Q: What does r²SCAN give for Hf5Au3 (P4/mmm) (+1.5% shear, axes [110] and [001])?
A: The DOS within ~0.2 eV of E_F is 0.634 states/eV per atom, the strain energy E_s is 0.916 meV/atom and the shear component of the stress tensor is 1.026 GPa.

Q: What does BEEF-vdW give for IrNi3Au6Al2 (P3m1)?
A: The volume per atom is 16.8 Å³/atom.

Q: What does SevenNet-0 (machine-learned potential) give for Mn13Fe3 (Amm2) (+2.4% biaxial strain in the (100) plane, other dimensions held)?
A: The strain energy E_s is 18.68 meV/atom and the avg. in-plane stress (+ = tension) is 10.74 GPa.

As measured, TiMo2AlC2 (P63/mmc) has a highest zone-centre phonon of 704.2 cm⁻¹ (powder, Raman).
Task: estimate the MACE-MPA-0 (machine-learned potential) result for TiMo2AlC2 MAX phase (remark: without LO-TO splitting).
Answer: ω_max(Γ) 604 1/cm

Q: What does r²SCAN give for tungsten pentoxide (C2/c)?
A: The minimum first-shell distance around W is 1.846 angstrom and the longest W bond length in the first coordination shell is 2.105 angstrom.

Q: What does GGA-PBEsol give for AlBiS (Cmc21) (-1% biaxial strain in the (001) plane)?
A: The computed band gap is 0.00 eV.

Q: What does r²SCAN give for Fe3Ir (P4/mmm)?
A: The volume per atom is 12.7 Å³/atom.

Task: estimate the LDA result for vanadium monoxide (F-43m) (remark: not the ground state; doubtful: it includes the strain energy of another functional's geometry).
Answer: relative total energy (R-3m phase taken as zero) 212.7 meV/atom

Q: What does PET-MAD-S 1.6+D3(BJ) (machine-learned potential) give for CsTlCu2I4 (I222)?
A: The volume per atom is 39.0 Å³/atom.

Q: What does PET-MAD-S 1.6 (machine-learned potential) give for Sr5PbSe6 (P-31m)?
A: The lowest optical-branch frequency at the BZ center (negative for an imaginary mode) is 43.80 1/cm.

Q: What does HSE give for Pu3Cd (P4mm)?
A: The magnetic moment per atom is 0.00 μ_B/atom.

Task: estimate the r²SCAN result for Co6Cu2FeNi (Amm2).
Answer: formation energy per atom 0.04 eV per atom

Task: estimate the MS-B86bl result for CaRuFeP2 (I-4m2) (constrained to the SrRuFeP2 lattice).
Answer: computed band gap 0.00 eV

Task: estimate the optB88-vdW result for Ta4AuC2P (P-6m2).
Answer: DOS within ~0.2 eV of E_F 0.400 states/eV per atom

Task: estimate the GGA-PBEsol result for TiFe3In2 (P4/mmm).
Answer: volume per atom 14.4 Å³/atom

Task: estimate the rev-vdW-DF2 result for Sn2Mg2SeTe3 (P3m1).
Answer: formation energy per atom -0.44 eV per atom